Crystal & Symmetry & Case & Method & Remark & Result & experiment \\
\hline
MgCd$_2$SSe$_2$ & P3m1 & - & DFT (PBEsol) & - & G$_H$ 36.96 GPa; Hill Young's modulus E$_H$ 94.83 GPa; C$_{11}$ 121.8 GPa; C$_{12}$ 46.94 GPa; C$_{13}$ 49.65 GPa & - \\
HfV$_8$Mo$_3$ & P3m1 & $\mathrm{Ta_{V}}$ center (site 4 of 4), 1 in 24 & DFT (PBEsol) & - & substitution energy 0.60 eV & - \\
YSc$_3$Al$_4$O$_{12}$ & Pm & - & DFT (PBEsol) & - & bulk modulus K 215 GPa & - \\
MgCdSe$_2$ & Cm & (010) surface plane, 6.4 Å film & HSE06 hybrid DFT & - & mean NN distance 2.551 Å; geometric slab thickness excluding atomic radii 4.614 Å; minimum interatomic distance 2.499 Å & - \\
SnZn2Sb2 & I4cm & - & PET-MAD-S 1.6 (machine-learned potential) & - & C$_{44}$ 23.12 GPa; Poisson's ratio from the Hill-averaged bulk and shear moduli 0.304; longitudinal sound velocity v$_l$ (polycrystalline) 3.560 km s⁻¹; v$_t$ (polycrystal) 1.889 km s⁻¹; elastic-constant Debye temperature T$_D$ 213.2 K & - \\
C40 tungsten disilicide & - & $\mathrm{Sn_{Si}}$ center, 5.56% Sn & HISS & - & calculated largest gap near E$_F$ 0.408 eV; calculated HOMO-LUMO energy gap ΔE$_{HL}$ 0.408 eV & WSi2 (hexagonal, P6222): band gap = 0.4 eV (film, resistivity vs temperature) \\
BaRhCu2 & - & (11-20) film, about 8 Å thick (on the ordered crystal's own axes), with Ag for the outermost Cu & DFT (PBEsol) & - & density of states within about 0.2 eV of the Fermi energy 0.602 states/eV per atom & - \\
CrNi5 & P4/mmm & (110) surface, 5.2 Å film & PBEsol+SOC & doubtful & γ$_{surf}$ 2.76 J/m^2 & - \\
rhombohedral BBe2F2KO3 & #155 & Rb-for-K substitution, sublattice concentration 1/4 & HSE06@PBE & - & calculated largest gap near E$_F$ 8.106 eV; calculated HOMO-LUMO energy gap ΔE$_{HL}$ 8.106 eV & undoped BBe2F2KO3 (R32): optical gap = 8.43 eV (UV absorption edge) \\
La$_7$YCo$_3$ & P3 & neutral $\mathrm{Y_{La}}$ center (site 3 of 3), 33-atom cell, from the pure elements & DFT-LDA & doubtful: it includes the strain energy of another functional's geometry & formation energy E$_f$ 0.01 eV & - \\
In5Sn6 & C2/m & - & HSE06 hybrid DFT & doubtful: it includes the strain energy of another functional's geometry & formation energy from the elements 0.11 eV atom⁻¹ & - \\
InGa$_3$N$_2$Sb$_2$ & Cm & (010) surface plane, 9.5 Å film & HSE06 hybrid DFT & doubtful: it includes the strain energy of another functional's geometry & γ$_{surf}$ 0.21 J/m^2 & - \\